Calculated properties

## LiTa3O8 (#65)
HSE06 hybrid DFT results
volume: 11.4 Å³ per atom
measured: LiTa3O8 (C2/c): volume = 11.41 Å³/atom (diffraction)

## Mg2AgAl (#63), (001) face
RPBE results
adsorption energy of H by RPBE: -0.03 eV

## ScAsO4 (#13)
HSE06 hybrid DFT results
net moment: 0.00 μB per atom

## Ag2HgGeTeS3 (#8)
HSE06 hybrid DFT results
calculated least direct gap: 0.88 eV
calculated band gap with spin-orbit coupling: 0.80 eV

## Zn2SeS (P-4m2)
HSE06 hybrid DFT results
calculated least direct gap: 2.76 eV
calculated band gap with spin-orbit coupling: 2.66 eV

## MgZr(BO3)2 (#148), (10-14) face
r2SCAN meta-GGA results
adsorption energy of whole H2 in r2SCAN: -0.16 eV

## Y13Mg2 (P-1)
r2SCAN meta-GGA results
net moment: 0.00 μB per atom

## Ag3AsSe4 (#121)
r2SCAN meta-GGA results
density: 5.67 g/cm³
energy above competing phases: 35 meV/atom
cohesive energy: 2.80 eV/atom